Formula & Space group & Case & Theory & Remark & Theoretical band gap [eV] & expt. \\
\hline
NaAcSbH & P-6m2 & +2% uniaxial strain along [0001], other dimensions held & HSE & - & 1.4 & - \\
β-cristobalite SiO$_2$ & I$\bar{4}$2d, No. 122 & uniaxially strained by +1% along [110] & HSE & - & 7.6 & unstrained SiO2 (phase not stated): band gap = 9.0 eV (300 K) \\
CuGaW2O6 & R3 & +1.6% biaxial strain in the (0001) plane & HISS & - & 0.0 & - \\
orthorhombic FeMn & Cmmm, No. 65 & - & vdW-DF2 & doubtful & 0.0 & - \\
HfTiSi & P4/nmm & +2.4% uniaxial strain along [110] & r²SCAN & - & 0.0 & - \\
monoclinic AsSeI & P2$_1$/m, No. 11 & - & HSE06+D3(BJ) & - & 1.6 & - \\
tetragonal ZnAuZr & I4mm, No. 107 & - & GGA-PBEsol & - & 0.0 & - \\
SrC$_2$-II & - & - & HSE & - & 3.4 & - \\
tetragonal Ca$_4$RbKCs$_2$Sb$_4$ & I4mm, No. 107 & - & optB88-vdW & - & 1.6 & - \\
tetragonal AuTiZr$_2$ & P4/mmm, No. 123 & same cell size and shape as Zr$_2$TiCu & GGA-PBEsol & - & 0.0 & - \\
orthorhombic Na$_2$KP & Immm, No. 71 & - & HSEsol & - & 1.7 & - \\
orthorhombic Mn$_2$V$_3$TaTi$_4$ & Amm2, No. 38 & under uniaxial strain of +3% in the [100] direction, other dimensions fixed & r²SCAN & - & 0.0 & - \\
monoclinic Ga$_2$ZnSe$_2$ & C2/m, No. 12 & same cell size and shape as HgGa$_2$Se$_2$ & LDA & - & 0.7 & - \\
SnS & Cmc21 & at 4 GPa & PBE0 & - & 1.2 & SnS (alpha-SnS, orthorhombic Pnma) at ambient pressure: band gap = 1.05 eV \\
monoclinic Au$_2$Rb$_5$CsBr$_4$ & C2/m, No. 12 & under biaxial strain of -1% in the (001) plane & optB88-vdW & - & 3.3 & - \\
tetragonal Rh$_4$VMg$_3$ & P4/mmm, No. 123 & - & GGA-PBEsol & - & 0.0 & - \\
trigonal Ti$_2$W$_3$NbC$_3$ & P3m1, No. 156 & - & HSE & - & 0.0 & - \\
orthorhombic Sn$_3$ZnMg$_2$O$_6$ & Fmm2, No. 42 & - & DD-r2SCANH & - & 3.6 & - \\
wurtzite ZnO & P63mc & - & HSE & - & 2.5 & band gap = 3.2 eV (wurtzite) \\
orthorhombic Ti$_2$VHfN$_4$ & Cmmm, No. 65 & - & HISS & - & 0.0 & - \\
monoclinic In$_2$HgCu$_2$Se$_4$S & Cm, No. 8 & - & HSE & - & 0.5 & - \\
orthorhombic InYO$_3$ & Pnma, No. 62 & under biaxial strain of -0.8% in the (010) plane & r²SCAN & - & 3.5 & unstrained InYO3 (P63cm): band gap = 3.8 eV (powder, diffuse reflectance edge) \\
trigonal Pb$_3$ZnMg$_2$Se$_3$Te$_3$ & P31m, No. 157 & - & HSE & - & 1.5 & - \\
Sc6Bi2PS3 & C2/m & - & SCAN & - & 0.0 & - \\
tetragonal Al$_3$CuLa & I4mm, No. 107 & - & SOGGA & - & 0.0 & - \\
monoclinic Rb$_2$GeCl$_2$Br$_4$ & C2/m, No. 12 & - & HSE & - & 2.0 & - \\
orthorhombic FeTiB$_2$ & Amm2, No. 38 & - & optB88-vdW & - & 0.0 & - \\
Pt2Mo-type Ni$_2$Mo & Immm, No. 71 & under biaxial strain of -3% in the (001) plane & HSE & - & 0.0 & - \\
orthorhombic ZnSn$_3$O$_4$ & Amm2, No. 38 & - & rVV10 & - & 0.9 & - \\
triclinic ZnMg$_3$Cd$_2$S$_6$ & P1, No. 1 & - & optB88-vdW+U & - & 2.3 & - \\
rhombohedral MgCaAsCl & R$\bar{3}$m, No. 166 & - & B3LYP & - & 3.2 & - \\
trigonal Ag$_3$PO$_4$ & P$\bar{3}$m1, No. 164 & uniaxially strained by -0.5% along [11$\bar{2}$0] & HSE & - & 1.7 & - \\